Calculated properties

Crystal, Symmetry, Method, Remark, Calculated band gap E_g [eV], measured
LiSr2AlGe2, Ibam, r2SCAN+rVV10, -, 0.0, -
Lu3Mg2CrS8, R-3m, HSE06, -, 2.4, -
Hf2ZrSiO8, I-42m, r2SCAN, -, 4.7, -
MgZnAl2, Cmcm, r2SCAN, -, 0.0, -
Li2GeTe3, Cmc2_1, HSE06, -, 1.5, -
warwickite MgScO(BO3), -, HSE06, -, 6.4, -
Cs3Er5P6S24, Cc, HSEsol, 4f levels left out, 3.3, -
anti-Ruddlesden–Popper Ca4Bi2O, -, DD-RSH-CAM with spin-orbit coupling, -, 1.0, -
In2GeSe, I-42d, HSE06+D3, -, 0.6, -
Ba(SH)Br, P63mc, an optimally tuned hybrid with spin-orbit coupling, -, 6.2, -
Al2GeSe, I-42d, HSE06+D3, -, 1.7, -
YIn3S6, P2_1/m, DD-r2SCANH with spin-orbit coupling, -, 2.4, -
Al2BiAs, P-4m2, HSE06, -, 0.8, -
Ag2HgGeTe4, I-4, HSE06, -, 0.6, -
CuSe3Br, Pmna, HSE06, -, 1.8, "CuSe3Br (phase not stated): optical gap = 2.0 eV (single crystal, 298 K, approximate value, spectral reflectance)"
Sc2HCl2, C2/m, r2SCAN, -, 0.0, -
Cu6CoO8Cl, Fm-3m, r2SCAN+U, -, 0.0, -
Ni3Cu13, Amm2, r2SCAN, -, 0.0, -
Zn2SiO4-III, Pnma, HSE06, -, 4.7, "Zn2SiO4 (willemite, R-3): band gap = 5.4 eV"
Cu2CdSiS4, Pmn2_1, TASK, -, 2.2, band gap = 2.45 eV (orthorhombic)
CaMg2As2, P-3m1, DD-r2SCANH with spin-orbit coupling, -, 2.2, -
CuScS2, R-3m, HSE06, -, 2.4, "CuScS2 (P3m1): band gap = 2.05 eV (powder, diffuse reflection spectroscopy)"
CuCdAlS3, C222_1, DD-r2SCANH with spin-orbit coupling, -, 2.7, -
Na4FeO4 (sodium ferrate(IV)), P-1, r2SCAN+U, -, 1.1, -
AlSi3C3N, Pm, HSE06, -, 3.6, -
SbB3O6, C2, HSE06, -, 5.3, -
AlSiCN, Pmn2_1, r2SCAN, -, 3.5, -
Ba2Sn3S8, C2/m, HSE06, -, 1.9, -
LiCuAl2Se4, I-4, HSE06, -, 3.0, -
perovskite praseodymium gallate, -, DD-r2SCANH, 4f levels left out, 6.5, -
Zr2(AsO4)2(SO4), Pc, HSE06, -, 6.4, -
In3GaP4, P-43m, r2SCAN+rVV10, -, 1.3, "In0.75Ga0.25P (P63mc): band gap = 1.6 eV (nanostructure, 10 K, photoluminescence assigned to band-to-band emission)"